Computed values

According to PBE+U, orthorhombic Mg$_{3}$CoF$_{8}$ [#65] (+2% biaxial strain in the (100) plane) has a highest spin moment of any atom of 2.756 μB.

At the MACE-MPA-0 (machine-learned potential) level, orthorhombic TaWMo$_{2}$Ge$_{4}$Si$_{4}$ [#44] shows an average volume per atom of 14.6 A^3/atom.

According to PBEsol, body-centered tetragonal zinc oxide has an average volume per atom of 12.4 A^3/atom. Experiment gives ZnO (P63mc) a volume of 11.90 Å³/atom (298 K, diffraction).

According to MACE-MPA-0+D3(BJ) (machine-learned potential), rhombohedral GaAl$_{3}$O$_{6}$ [#148] (-2% biaxial strain in the (0001) plane) has an average volume per atom of 9.2 A^3/atom.

At the LDA (VWN) level, cubic ScHfCo$_{2}$ [#225] shows an electronic DOS in a window of about ±0.4 eV centered on the Fermi energy of 0.838 states/eV per atom and a highest spin moment of any atom of 0.000 μB.

At the MACE-MPA-0 (machine-learned potential) level, orthorhombic TaNb$_{7}$C$_{8}$ [#42] (remark: without LO-TO splitting) shows a top zone-centre optical mode of 506 cm⁻¹.

According to GW (G0W0@PBE), 1T-hafnium diselenide has a theoretical direct band gap of 2.225 eV. As measured, it has a smallest direct gap of 2.02 eV (1T, reflectivity).

At the PBE level, Hf3Ru2CoAs3 [Amm2] (-0.75% biaxial strain in the (001) plane) shows an average volume per atom of 15.8 A^3/atom.

According to PBE, monoclinic Mg$_{2}$CdZnO$_{4}$ [#6] (+0.8% biaxial strain in the (001) plane) has a distance from zinc to the furthest atom in its first coordination sphere of 2.049 angstrom and a lattice strain Δd/d$_{0}$ of the (001) planes of -0.819 %.

At the PBE+D3(BJ) level, monoclinic CuAsBr$_{2}$I$_{2}$ [#10] (at 1.5 GPa) shows a theoretical energy band gap of 0.00 eV.

According to MS2, Pb2ZrTiO6 [Pmm2] has a theoretical energy band gap of 2.39 eV.

At the PBEsol level, monoclinic MnCoFe$_{2}$ [#12] (+1.12% shear strain between [100] and [010]) (remark: doubtful) shows a magnetization M of 0.55 μB/atom.